| formula | symmetry | lab value | functional | remark | E$_{f}$ [eV/atom] |
|---|---|---|---|---|---|
| Nb$_{6}$GaCo | Pm$\bar{3}$, no. 200 | - | DFT (r2SCAN) | - | -0.14 |
| ordered SrMg$_{0.5}$Hg$_{0.5}$As$_{2}$ | I$\bar{4}$m2, no. 119 | - | AM05 | doubtful: it includes the strain energy of another functional's geometry | -0.78 |
| TiPtGe | P4/nmm, no. 129 | - | DFT (LDA) | doubtful: it includes the strain energy of another functional's geometry | -0.53 |
| Zn$_{2}$Pd$_{3}$Pt$_{3}$ | Pmmm, no. 47 | - | DFT-PBEsol | - | -0.30 |
| Cu$_{2}$Cr$_{2}$O$_{7}$ | C2/m, no. 12 | - | DFT (r2SCAN) | - | -1.43 |
| CdYPd5AsP | P4mm | - | DFT-PBEsol | - | -0.73 |
| ordered Pd$_{3}$Te$_{0.5}$Se$_{3.5}$ | Cm, no. 8 | - | rVV10 | - | -0.23 |
| CoPtAs | P4/nmm, no. 129 | - | RPA@r²SCAN | - | -0.16 |
| Ga$_{5}$NAs$_{4}$ | Imm2, no. 44 | - | DFT (r2SCAN) | - | -0.36 |
| VFe$_{5}$ | Cmmm, no. 65 | - | PET-OMat-S (machine-learned potential) | - | -0.08 |
| AgCd2InS4 | I-42m | - | DFT (r2SCAN) | - | -0.69 |
| PbBiSbTe$_{4}$ | P2$_{1}$/m, no. 11 | - | r²SCAN+rVV10 | - | -0.28 |
| PdAuAgSn2 | P3m1 | - | DFT-PBEsol | - | -0.18 |
| Mn$_{2}$Ni$_{3}$Zn | P$\bar{3}$m1, no. 164 | - | DFT (r2SCAN) | - | -0.29 |
| MgLa$_{2}$SnO$_{6}$ | R$\bar{3}$, no. 148 | - | MACE-MPA-0 (machine-learned potential) | - | -2.95 |
| ordered Pt$_{2}$Si$_{0.5}$Ge$_{0.5}$ | Pmn2$_{1}$, no. 31 | - | PET-OMat-S (machine-learned potential) | - | -0.49 |
| Co$_{2}$Zn$_{2}$AlSn | Amm2, no. 38 | - | DFT (r2SCAN) | - | -0.07 |
| TaW$_{3}$NiSi$_{7}$ | Pmm2, no. 25 | - | OFR2 | doubtful: it includes the strain energy of another functional's geometry | 0.14 |
| ordered Mg$_{0.2}$Zn$_{0.8}$S$_{0.6}$Se$_{0.4}$ | Imm2, no. 44 | - | PET-OMat-S (machine-learned potential) | - | -0.88 |
| Mg$_{6}$CdAl | P4/mmm, no. 123 | - | PBEsol+D3(BJ) | doubtful: it includes the strain energy of another functional's geometry | -0.02 |
| HfZr$_{3}$SiC$_{2}$ | Cmcm, no. 63 | - | hybrid DFT (HSE06) | - | -0.92 |
| V$_{5}$CdC$_{2}$ | Immm, no. 71 | - | r²SCAN+rVV10 | doubtful: it includes the strain energy of another functional's geometry | -0.30 |
| monoclinic CaGe$_{2}$O$_{5}$ | - | - | SevenNet-l3i5 (machine-learned potential) | - | -2.07 |
| SnNi$_{3}$S$_{4}$ | P$\bar{4}$3m, no. 215 | - | DFT-PBEsol | - | -0.11 |
| MoCo3 | Pmmn | MoCo3 (P63/mmc): formation enthalpy -21.2 kJ/mol (298 K, solid-electrolyte emf data) | DFT (LDA) | doubtful: it includes the strain energy of another functional's geometry | -0.13 |
| NaScTe$_{2}$ | R$\bar{3}$m, no. 166 | - | PET-OMat-S (machine-learned potential) | - | -1.19 |
| Cd3Hg2Se4Te | Imm2 | - | SevenNet-l3i5+D3(BJ) (machine-learned potential) | - | -0.36 |
| ScBi3Sb2S9 | P3m1 | - | MACE-MPA-0+D3(BJ) (machine-learned potential) | - | -0.68 |
| Hf$_{3}$Sn$_{2}$Se$_{7}$Te$_{3}$ | P3m1, no. 156 | - | HSE06+D3(BJ) | doubtful: it includes the strain energy of another functional's geometry | -0.93 |
| Na3Li3Zn2NiO6 | P31m | - | DFT-PBEsol | - | -1.44 |
| In$_{6}$TeSe$_{2}$S$_{3}$ | P3m1, no. 156 | - | MACE-MPA-0+D3(BJ) (machine-learned potential) | - | -0.49 |
| La$_{2}$FeGaC | P4/mmm, no. 123 | - | DFT-PBEsol | - | -0.27 |